Calculated properties

We ran TPSS on BaCoZnAl (R3m, No. 160) (+4.5% biaxial strain parallel to (11-20)) and found that its calculated band gap Eg is 0.00 eV.
We ran GFN1-xTB (tight binding) on Cu4CdHgCl8 (Amm2, No. 38) and found that its volume is 24.5 Å^3/atom.
We ran MACE-MPA-0 (machine-learned potential) on Mg3Y3PtAgAl (P-6, No. 174) and found that its volume is 23.1 Å^3/atom.
When MoZrV2Se8 (P2/m, No. 10) (1 GPa) is calculated with r2SCAN+D3(BJ), the electronic density of states near the Fermi level (within about 0.4 eV) is 0.527 states/eV per atom, the DOS spin polarization near EF is 56.14 % and the largest atomic spin magnetic moment is 1.409 μB.
When NbRh7 (Fm-3m, No. 225) is calculated with MACE-MPA-0 (machine-learned potential), the bulk modulus B is 276 GPa.
When TiMoNiRu5 (Pmm2) is calculated with PET-OMat-S (machine-learned potential), the bulk modulus B is 243 GPa.
When Na2CdGeO4 (I-4, No. 82) is calculated with MACE-MPA-0 (machine-learned potential) (remark: without LO-TO splitting), the highest optical phonon frequency at Γ is 685 1/cm.
We ran BEEF-vdW on BiVCl6 (R-3, No. 148) and found that its largest atomic spin magnetic moment is 1.859 μB.
We ran DFT-HSE06 on ZrV3N4 (Cmmm, No. 65) (remark: doubtful) and found that its largest atomic spin magnetic moment is 1.685 μB.
We ran SevenNet-l3i5 (machine-learned potential) on V2TiTa2C5 (R3m, No. 160) and found that its formation energy per atom is -0.62 eV per atom.
We ran DFT-r2SCAN on Ir7RhNi2 (P3m1) (+1.5% uniaxial strain along [0001]) and found that its mean transverse strain ε_trans is -0.432 %.
When MnN2Se2 (P-3m1, No. 164) is calculated with rev-vdW-DF2, the formation energy per atom is -0.27 eV per atom.
When BaCaZn2Sn2 (Imm2) (at 1 GPa) is calculated with DFT-r2SCAN, the longest Ba–neighbour distance in the first coordination sphere is 3.538 Å and the ΔV/V0 is -2.396 %.
When W2MoCo (R-3m, No. 166) is calculated with BEEF-vdW (remark: doubtful: it includes the strain energy of another functional's geometry), the formation energy per atom is 0.38 eV per atom.
We ran M06-2X on Ag2O3 (silver(III) oxide) (Fdd2, No. 43) and found that its calculated lowest direct band-gap energy E_dir is 5.245 eV.
When In3Ag2Co2Sb3 (P3m1, No. 156) is calculated with DFT-PBEsol, the calculated band gap Eg is 0.00 eV.
We ran DD-RSH-CAM on NaLiCrO4 (I-4, No. 82) and found that its calculated band gap Eg is 7.45 eV.
We ran DFT-HSE06 on CaLaCu2Si4 (Amm2, No. 38) and found that its formation energy per atom is -0.50 eV per atom.
When Cd2PCl (R3m, No. 160) is calculated with DFT-r2SCAN, the lowest ω_opt(Γ) (< 0 if imaginary) is 33.72 1/cm.
When Ru3Pt2Ni (C2/m, No. 12) is calculated with r2SCAN+rVV10, the volume is 13.5 Å^3/atom.
When Al4GaN5 (I-4, No. 82) is calculated with DD-r2SCANH, the calculated band gap Eg is 5.43 eV.
We ran SCAN on Al4InGaP4As2 (Cm) and found that its calculated lowest direct band-gap energy E_dir is 1.942 eV.
We ran TASK on Sr2CrTaO6 (P4/mbm, No. 127) (remark: not the ground state) and found that its calculated band gap Eg is 0.66 eV.
We ran r2SCAN+rVV10 on SnPtS3Te (P3m1, No. 156) and found that its lattice parameter a is 3.688 Å, its c lattice constant is 11.70 Å, its theoretical density is 6.476 g/cm^3 and its nearest-neighbor distance averaged over all atoms is 2.554 Å.
When Cs6OSe2 (P-3m1, No. 164) (0.5 GPa) is calculated with DFT-r2SCAN, the effective mass of electrons is 0.40 m_e.
When Cs2NaSbClF5 (I4mm, No. 107) is calculated with mBJ, the calculated lowest direct band-gap energy E_dir is 4.839 eV.
We ran r2SCAN+rVV10 on Hf2SnSe6 (C2/m, No. 12) (at the lattice parameters of Hf2TiSe6) and found that its calculated lowest direct band-gap energy E_dir is 0.802 eV.
We ran DFT-PBEsol on La2WO6 (Pmn21, No. 31) (-0.75% biaxial strain parallel to (001)) and found that its effective mass of electrons is 1.40 m_e.
When Lu2Ge2O5 (P-3m1, No. 164) is calculated with DFT (LDA), the effective mass of electrons is 0.36 m_e.
When PtSn4-type IrSn4 is calculated with DFT-r2SCAN, the volume is 23.2 Å^3/atom. Measurements on IrSn4 (I41/acd) find a volume of 22.66 Å³/atom (diffraction).
We ran TM on Ga2Bi2Te5 (P-3m1, No. 164) (remark: doubtful: it includes the strain energy of another functional's geometry) and found that its formation energy per atom is -0.21 eV per atom.
We ran DFT-HSE06 on Cd2Sn2STe3 (P4mm, No. 99) (at the lattice parameters of Pb2Sn2STe3) and found that its calculated band gap Eg is 0.00 eV.